CsCl-type IrYb(110) surface (13.9 Å film) was studied in HSEsol, where its computed electronic band gap equals 0.00 eV.
Within r2SCAN, Cu$_{i}$ (q = 0) in cubic NiFr$_2$Cl$_6$ in Fm$\bar{3}$m (36-atom cell, from the pure elements) (remark: doubtful) is found to have a formation enthalpy of -1.50 eV.
Au substituting for Ag in LaYAgZn in F-43m (1 in 8) was studied in r2SCAN, where its a equals 7.402 Å, its average distance from the dopant site to its 8 nearest neighbors equals 3.171 Å and its relative variation of the volume per atom equals -0.216 %.
tetragonal Al$_5$Ni$_2$TaTi$_2$ in P4/mbm was studied in HSE06, where its density of states N(E) averaged over approximately E$_F$ ± 0.4 eV equals 0.458 states/eV per atom.
Within PBEsol, an isolated sheet of TaS$_2$ is found to have a vacuum work function of 5.09 eV.
Within HSE06, GeS in P3m1 is found to have a computed electronic band gap of 1.09 eV. In the lab, GeS (orthorhombic layered alpha-GeS, Pnma) shows a band gap of 1.69 eV (0 K, optical absorption).
Within LDA, Hf$_{In}$ in hexagonal GaInS$_3$ in P6$_1$ (1 in 6) (remark: doubtful: it includes the strain energy of another functional's geometry) is found to have a substitutional energy of -1.25 eV.
tetragonal PdCo$_4$Hf$_5$(110) surface in P4/mmm (8.8 Å film) was studied in r2SCAN, where its density of states N(E) averaged over approximately E$_F$ ± 0.2 eV equals 0.658 states/eV per atom, its spin polarization near the Fermi level equals 7.02 % and its maximum site-projected spin moment equals 1.526 Bohr magnetons.
Within r2SCAN, triclinic Sn$_2$Au$_2$Sr in P$\bar{1}$ is found to have a mean atomic volume of 25.5 Å³/atom.
V$_{P}$ (q = 0) (next to 2 Al, 1 Ga and 1 P) in monoclinic AlGaP$_2$ in P2/m (48-atom cell, from the pure elements) was studied in HSE06 (remark: doubtful: it includes the strain energy of another functional's geometry), where its formation enthalpy equals 3.09 eV.
Zr substituting for Hf in Hf3Zn3N in Fd-3m (1 in 12) was studied in PBEsol, where its density of states N(E) averaged over approximately E$_F$ ± 0.4 eV equals 0.586 states/eV per atom.
Within LDA, a sheet of Hf2TiSe2Te4 in C2/m (2 layers) is found to have a vacuum work function of 5.22 eV.
Within LDA+SOC, Cd$_{Mg}$ in half-Heusler NiMgSb (25% Cd) is found to have a density of states N(E) averaged over approximately E$_F$ ± 0.4 eV of 0.498 states/eV per atom.
Within PBEsol, Bi substituting for Ca in Ca3N2 in R-3c (1 in 18) is found to have a substitutional energy of 2.47 eV.
Within HSE06, Cd$_{Al}$ in tetragonal Al$_2$Co in P4/mmm (1 in 16) is found to have a density of states N(E) averaged over approximately E$_F$ ± 0.4 eV of 0.274 states/eV per atom.
cubic NiKCs$_2$F$_6$(110) surface in Fm$\bar{3}$m (9.4 Å film) was studied in PBEsol (remark: doubtful: the cell isn't fully relaxed), where its net magnetic moment μ equals 0.10 μ_B/atom.
W$_{Al}$ (q = 0) (next to 8 Al, 2 Nb and 2 Ta) in orthorhombic Al$_9$WNbTa in Fmm2 (36-atom cell) was studied in r²SCAN+SOC, where its density of states N(E) averaged over approximately E$_F$ ± 0.4 eV equals 0.334 states/eV per atom.
Ca3Ag3AsSb2 in P-62m was studied in LDA, where its computed electronic band gap equals 0.00 eV.
trigonal CrTa$_2$Ba$_3$O$_9$ in P$\bar{3}$m1 was studied in r²SCAN+rVV10, where its net magnetic moment μ equals 0.13 μ_B/atom.
hexagonal AlB$_2$(10$\bar{1}$1) surface in P6/mmm (10.2 Å film) was studied in HSE06 (remark: doubtful: it includes the strain energy of another functional's geometry), where its γ$_{surf}$ equals 1.63 J/m^2.
Within r2SCAN, Sn$_{Sb}$ in tetragonal Mo$_5$Sb$_4$ in I4/m (1 in 12) is found to have an a of 10.16 Å, a cell parameter along the c axis of 3.439 Å, an average distance from the dopant site to its 6 nearest neighbors of 2.817 Å and a relative variation of the volume per atom of -0.380 %.
tetragonal SnZnCs$_2$Te$_4$(100) surface in I$\bar{4}$2m (13.5 Å film) was studied in r²SCAN+SOC, where its CBM depth below vacuum equals 3.80 eV.
V$_{Mn}$ (q = 0) in orthorhombic Zn$_2$Au$_5$Mn in Pbam (32-atom cell, from the pure elements) was studied in r²SCAN+rVV10 (remark: doubtful: it includes the strain energy of another functional's geometry), where its formation enthalpy equals 1.04 eV.
Within HSE06, Si$_{Al}$ in tetragonal Al$_2$ZnY$_3$ in P4/mmm (1 in 8) is found to have a density of states N(E) averaged over approximately E$_F$ ± 0.4 eV of 0.374 states/eV per atom.
CoAl3 in P-1 was studied in SCAN+rVV10, where its density of states N(E) averaged over approximately E$_F$ ± 0.4 eV equals 0.270 states/eV per atom.
tetragonal ThAsS in P4/nmm was studied in HSEsol, where its computed electronic band gap equals 0.00 eV.
Within r2SCAN, Hf substituting for Mg (11-fold site) in Mg9Si5 in P63/m (1 in 18) is found to have a density of states N(E) averaged over approximately E$_F$ ± 0.4 eV of 0.235 states/eV per atom.
orthorhombic Zn$_2$Cd$_2$S$_3$Se in Amm2 was studied in HSE12, where its computed largest spacing between adjacent energy levels near the Fermi level equals 2.393 eV and its computed energy gap between occupied and unoccupied states equals 2.393 eV.
hexagonal Sc$_2$PBi(11$\bar{2}$0) surface in P6$_3$/mmc (5.7 Å film) was studied in HSEsol+SOC (remark: doubtful: this k-mesh is coarse for a metal), where its CBM depth below vacuum equals 4.05 eV.
BeZnMg6S8 in Amm2 was studied in SG4, where its CBM effective mass equals 0.25 m0.
As$_{In}$ (q = 0) (next to 4 As) in triclinic Ga$_4$In$_2$P$_3$As$_3$ in P1 (24-atom cell, from the pure elements) was studied in PET-OMat-S+D3(BJ) (machine-learned potential), where its formation enthalpy equals 1.44 eV.
N$_{i}$ (q = 0) in trigonal PtSc$_6$Te$_2$ in P31m (27-atom cell) was studied in HSE12s, where its density of states N(E) averaged over approximately E$_F$ ± 0.4 eV equals 0.694 states/eV per atom.